Calculated properties

Crystal & Symmetry & Case & measured & Method & Result \\
\hline
rosiaite (lead metaantimonate) & - & +2.4% biaxial strain parallel to (10-10) & - & GGA-PBEsol & hole mass (harmonic mean over directions) 0.684 m_e; energy relative to the unstrained cell 8.053 meV/atom; mean in-plane stress, positive in tension 3.584 GPa \\
In3GaTe2Se2 & P3m1, trigonal & - & - & SevenNet-l3i5+D3(BJ) (machine-learned potential) & volume 31 Å³ per atom \\
NaNbO3 & R3m & - & NaNbO3 (Pbcm): smallest direct gap 4.45 eV (295 K, spectroscopic ellipsometry) & GW (G0W0 from LDA) & calculated smallest direct gap 5.093 eV \\
GeScSbS4 & I-4m2, tetragonal & - & - & MACE-MPA-0 (machine-learned potential) & energy of formation -0.7 eV per atom \\